1. trigonal Al4 S2 Se1 Te1 in P3m1: PBE+D3(BJ) cell volume per atom 24 Å³ per atom
2. tetragonal F1 Sb1 Sr2 in P4/mmm: SevenNet-l3i5 (machine-learned potential) frequency of the lowest Γ-point optical mode (negative values denote imaginary frequencies) 55.85 cm^-1
3. alpha-PbO2-type tin dioxide: PBE frequency of the lowest Γ-point optical mode (negative values denote imaginary frequencies) 134.4 cm^-1
4. monoclinic B2 Co1 Mn1 in P2_1/m: PBEsol DOS within ~0.2 eV of EF 0.658 states/eV per atom, near-EF spin polarization -44.41 %, maximum site-projected spin moment 1.463 μB
5. orthorhombic aluminum oxide in Pna2_1, -2% (001) biaxial strain: r2SCAN+D3(BJ)-ATM hole eff. mass (directional harmonic avg.) 2.430 m_0, E_strained − E_unstrained 10.84 meV per atom, average in-plane stress (tensile positive) -9.917 GPa
6. cubic perovskite potassium manganese fluoride: PBE Debye temperature (elastic) 383.4 K [experimental value: Debye temperature = 408.7 K (perovskite, single crystal, 298 K, from elastic constants, from Hill average velocities, ultrasonic pulse)]
7. hexagonal zinc telluride in P6_3mc, -1% (0001) biaxial strain: HSE06@PBE computed VBM–CBM gap 2.2 eV [experimental value: unstrained ZnTe (F-43m): band gap = 2.26 eV]
8. orthorhombic Co2 Ni6 Pd3 Pt1 in Pmm2: EAM (force field) frequency of the lowest Γ-point optical mode (negative values denote imaginary frequencies) 75.55 cm^-1
9. Mg3Zn2S5 in Immm, -2% uniaxial strain along [010]: PBEsol electron band mass 0.30 m_0
10. monoclinic Pb3 Pt4 Si1 in Pm: PBEsol cell volume per atom 20 Å³ per atom
11. cubic Ba1 Mg1 O6 Re1 Sr1 in F-43m: r²SCAN DOS within ~0.2 eV of EF 0.359 states/eV per atom, near-EF spin polarization 99.45 %, maximum site-projected spin moment 0.818 μB
12. rhombohedral Al1 Bi1 O3 in R3m, +3% (0001) biaxial strain: PBE+D3(BJ) cell volume per atom 12 Å³ per atom